Simulation summary

Within PET-MAD-S 1.6 (machine-learned potential), Ti7CN6 (space group R-3m, #166) (-2.4% axial strain in the [1-100] direction) is found to have a cell volume per atom of 9.5 Å3/atom.

ζ-FeZn13 (+1% equibiaxial strain in (001)) was studied in DFT (PBE), where its cell volume per atom equals 14.8 Å3/atom. When unstrained FeZn13 (C2/m) is measured, the volume is 14.66 Å³/atom (293 K, diffraction).

Within DFT-LDA, BAl3Sb4 (space group P-4m2, #115) is found to have a cell volume per atom of 25.8 Å3/atom.

Within DFT (PBEsol), Ba2Pt5Pd5 (space group Cmmm, #65) (-0.75% equibiaxial strain in (001)) is found to have a cell volume per atom of 18.5 Å3/atom.

GaY2BN4 (space group Pm, #6) was studied in DFT (PBEsol), where its cell volume per atom equals 11.7 Å3/atom.

Within DFT (PBE), strontium pyrotantalate (Sr2Ta2O7) (space group Fd-3m, #227) is found to have a cell volume per atom of 14.1 Å3/atom. In experiments on Sr2Ta2O7 (Cmc21), the volume is 13.84 Å³/atom (diffraction).

CrHI (space group P6_3/mmc, #194) was studied in SevenNet-0 (machine-learned potential), where its cell volume per atom equals 21.3 Å3/atom.

Within PET-OMat-S (machine-learned potential), rock salt germanium carbide (space group Fm-3m, #225) is found to have a cell volume per atom of 10.5 Å3/atom.